crystal  space group  measured  theory  result
S2SeSn3  P-3m1  -  PET-MAD-S 1.6 (machine-learned potential)  C44 40.77 GPa; Poisson's ratio (Hill) 0.282; polycrystalline P-wave velocity 4.077 km/s; polycrystalline shear wave velocity 2.246 km/s; Debye temperature derived from elastic moduli 252.9 K
ordered Nb0.8Ta0.2N  I4/mmm  -  PET-OMat-S (machine-learned potential)  C44 34.22 GPa; Poisson's ratio (Hill) 0.363
CuPt-ordered InP0.5As0.5  -  -  LDA  C44 26.79 GPa; Poisson's ratio (Hill) 0.294; theoretical Vickers hardness (Hv, empirical model) 4.612 GPa; polycrystalline P-wave velocity 4.458 km/s; polycrystalline shear wave velocity 2.408 km/s; Debye temperature derived from elastic moduli 268.6 K
W  Im-3m  C44 = 151 GPa (bcc, single crystal, 298 K), Poisson's ratio = 0.29 (soft), longitudinal speed of sound = 5410 m/s (polycrystal, drawn), transverse speed of sound = 2.909 km/s (cubic, 0 K), Debye temperature = 384 K (bcc, 0 K, from elastic constants)  PW91  C44 137.2 GPa; Poisson's ratio (Hill) 0.295; polycrystalline P-wave velocity 5.121 km/s; polycrystalline shear wave velocity 2.759 km/s; Debye temperature derived from elastic moduli 362.1 K
ordered InTe0.5Se0.25S0.25  P3m1  -  PET-OMat-S+D3(BJ) (machine-learned potential)  C44 8.69 GPa; Poisson's ratio (Hill) 0.294
L12 ScIr3  Pm-3m  -  GGA-PBE  C44 166.0 GPa; Poisson's ratio (Hill) 0.299; polycrystalline P-wave velocity 4.867 km/s; polycrystalline shear wave velocity 2.606 km/s; Debye temperature derived from elastic moduli 348.7 K
Be3MnCoZn3  P-4m2  -  MACE-MPA-0 (machine-learned potential)  C44 98.27 GPa
Au  Fm-3m  C44 = 42 GPa (cubic, single crystal, 296.5 K), Poisson's ratio = 0.44 (polycrystal, 295 K), longitudinal speed of sound = 3.24 km/s (polycrystal, 295 K), transverse speed of sound = 1190 m/s (fcc), Debye temperature = 165 K (fcc)  PBE+D3  C44 30.92 GPa; Poisson's ratio (Hill) 0.445; polycrystalline P-wave velocity 3.048 km/s; polycrystalline shear wave velocity 0.960 km/s; Debye temperature derived from elastic moduli 126.1 K